Computed values

formula & symmetry & case & experimental value & theory & remark & result \\
\hline
Ti$_{5}$CoIn$_{2}$N$_{2}$ & I4/mmm, tetragonal & zirconium-on-titanium substitution (site 2 of 2), 20% Zr & - & PBEsol & not the ground state & a-axis lattice constant 5.994 Å; c lattice constant 7.986 Å; average of the 2 shortest interatomic distances from the doping site 2.254 Å; per-atom volume change ΔV/V$_{0}$ 4.461 % \\
Ta3NbC3 & Cm & - & - & PBEsol & - & a-axis lattice constant 5.384 Å; b 3.107 Å; c lattice constant 10.32 Å; crystallographic density D$_{x}$ 13.12 g/cc; mean nearest-neighbour distance 2.183 Å; average distance between Ta and its 3 nearest neighbours 2.181 Å \\
β-Si3N4 & P63/m & Ge substituting for N (site 1 of 2), 1 in 16 & - & PBEsol & - & a-axis lattice constant 7.892 Å; c lattice constant 2.911 Å; average of the 3 shortest interatomic distances from the doping site 2.183 Å; per-atom volume change ΔV/V$_{0}$ 6.186 % \\
Mo3ReS8 & Pmm2 & Br substituting for S (site 1 of 4), 3.12% Br & - & PBE+D3(BJ) & - & a-axis lattice constant 3.131 Å; b 12.13 Å; c lattice constant 5.456 Å; average of the 3 shortest interatomic distances from the doping site 2.599 Å; per-atom volume change ΔV/V$_{0}$ 0.564 % \\
Cu (copper) & - & - & a = 3.61 Å (fcc, 298 K), density = 8900 kg/m³ (300 K) & PBEsol & - & a-axis lattice constant 3.567 Å; crystallographic density D$_{x}$ 9.303 g/cc; mean nearest-neighbour distance 2.522 Å; shortest interatomic contact 2.522 Å \\
polar orthorhombic zirconium(IV) oxide & - & sulfur-on-oxygen substitution (3-fold site), 1 in 16 & - & r2SCAN & - & a-axis lattice constant 5.354 Å; b 5.154 Å; c lattice constant 5.130 Å; average of the 3 shortest interatomic distances from the doping site 2.438 Å; per-atom volume change ΔV/V$_{0}$ 3.376 % \\
TaSiC$_{2}$ & P$\bar{4}$m2, tetragonal & boron-on-carbon substitution, 1 in 16 & - & PBE & - & a-axis lattice constant 3.243 Å; c lattice constant 4.802 Å; average of the 4 shortest interatomic distances from the doping site 2.090 Å; per-atom volume change ΔV/V$_{0}$ 0.912 % \\
4H-carborundum & P6$_{3}$mc, hexagonal & antimony-on-silicon substitution (site 1 of 2), 1 in 16 & - & r2SCAN & - & a-axis lattice constant 3.111 Å; c lattice constant 10.16 Å; average of the 4 shortest interatomic distances from the doping site 2.065 Å; per-atom volume change ΔV/V$_{0}$ 3.070 % \\
BeZnSe$_{2}$ & P3m1, trigonal & - & - & PBE & - & a-axis lattice constant 3.849 Å; c lattice constant 6.374 Å; crystallographic density D$_{x}$ 4.718 g/cc; mean nearest-neighbour distance 2.309 Å; shortest interatomic contact 2.240 Å \\
GaAlO$_{3}$ & Cm, monoclinic & nitrogen-on-oxygen substitution (next to 3 Ga), 8.33% N & - & PBEsol & - & a-axis lattice constant 12.12 Å; b 2.992 Å; c lattice constant 5.734 Å; average of the 3 shortest interatomic distances from the doping site 1.907 Å; per-atom volume change ΔV/V$_{0}$ 1.191 % \\
Co$_{2}$NiSi$_{6}$ & P$\bar{3}$m1, trigonal & - & - & PBE & - & a-axis lattice constant 3.800 Å; c lattice constant 9.370 Å; crystallographic density D$_{x}$ 4.891 g/cc; mean nearest-neighbour distance 2.310 Å; shortest interatomic contact 2.291 Å \\
Sc2Ge2Te5 & P-3m1 & Hf substituting for Sc, 1 in 8 & - & rev-vdW-DF2 & - & a-axis lattice constant 4.151 Å; c lattice constant 17.12 Å; average of the 6 shortest interatomic distances from the doping site 2.926 Å; per-atom volume change ΔV/V$_{0}$ -0.484 % \\
SrIn$_{2}$As$_{2}$ & P6$_{3}$/mmc, hexagonal & - & a = 4.222, c = 18.11 Å (hexagonal EuIn2P2 type, single crystal, 200 K, single-crystal X-ray diffraction) & PBE & - & a-axis lattice constant 4.309 Å; c lattice constant 18.31 Å; crystallographic density D$_{x}$ 5.270 g/cc; mean nearest-neighbour distance 2.838 Å; shortest interatomic contact 2.752 Å \\
SrPd$_{2}$As$_{2}$ & P2/m, monoclinic & platinum-on-palladium substitution, 1 in 12 & - & r2SCAN & - & a-axis lattice constant 4.281 Å; b 4.306 Å; c lattice constant 5.497 Å; average of the 4 shortest interatomic distances from the doping site 2.551 Å; per-atom volume change ΔV/V$_{0}$ 0.106 % \\
wurtzite beryllium telluride & P6$_{3}$mc, hexagonal & bismuth-on-tellurium substitution, 25% Bi & - & PBEsol & - & a-axis lattice constant 3.916 Å; c lattice constant 6.740 Å; average of the 4 shortest interatomic distances from the doping site 2.547 Å; per-atom volume change ΔV/V$_{0}$ 1.405 % \\
ordered SnS$_{0.5}$Se$_{0.5}$ & Pmn2$_{1}$, orthorhombic & aluminum-on-tin substitution (next to 3 Se), 12.5% Al & - & rVV10 & - & a-axis lattice constant 4.118 Å; b 11.60 Å; c lattice constant 4.511 Å; average of the 3 shortest interatomic distances from the doping site 2.502 Å; per-atom volume change ΔV/V$_{0}$ -1.956 % \\
ordered RuGe$_{0.25}$Si$_{0.75}$ & R3, rhombohedral & indium-on-germanium substitution, 1 in 4 & - & r2SCAN & - & a-axis lattice constant 6.695 Å; c lattice constant 8.393 Å; average of the 13 shortest interatomic distances from the doping site 2.797 Å; per-atom volume change ΔV/V$_{0}$ 1.518 % \\
RbCd$_{4}$As$_{3}$ & R$\bar{3}$m, rhombohedral & potassium-on-rubidium substitution, 1 in 4 & - & PBEsol & - & a-axis lattice constant 4.471 Å; c lattice constant 36.49 Å; average of the 12 shortest interatomic distances from the doping site 3.682 Å; per-atom volume change ΔV/V$_{0}$ -0.653 % \\
AuInSeTe & R3m, rhombohedral & - & - & PBE & - & a-axis lattice constant 4.535 Å; c lattice constant 21.82 Å \\
ScGa$_{2}$AlN$_{4}$ & P$\bar{4}$2m, tetragonal & - & - & PBE & - & a-axis lattice constant 4.625 Å; c lattice constant 4.558 Å \\
MgO & - & (001) film, about 8 Å thick & - & LDA & - & a-axis lattice constant 2.943 Å; mean nearest-neighbour distance 2.074 Å; out-of-plane distance between the outermost atoms 6.291 Å \\
TiSn2Se6 & P-3m1 & - & - & PBE+D3(BJ) & - & a-axis lattice constant 3.744 Å; c lattice constant 17.96 Å \\
MnInAl & Fmmm, orthorhombic & - & - & PBEsol & - & a-axis lattice constant 5.531 Å; b 8.414 Å; c lattice constant 9.145 Å \\
beta-BaZrP$_{2}$O$_{8}$ & - & - & - & PBEsol & - & a-axis lattice constant 5.281 Å; c lattice constant 7.475 Å \\